At the HSE06+D3 level, hafnium diselenide (R-3m) shows a c33 of 21.26 GPa, a c44 of 1.87 GPa and a Poisson's ratio (Hill) of 0.266.

According to PET-MAD-S 1.6 (machine-learned potential), CsRbF4 (I41/amd) has a K0 of 17 GPa.

At the HSE12 level, phosphorus (Pa-3) shows a calculated E_gap of 2.69 eV. Measurements on P (orthorhombic black phosphorus (A17), Cmce) find a band gap of 0.28 eV (optical spectroscopy).

At the DFT (PBEsol) level, ScIn3S6 (R-3) (+1% biaxial strain in the (10-10) plane) shows a calculated E_gap of 1.07 eV.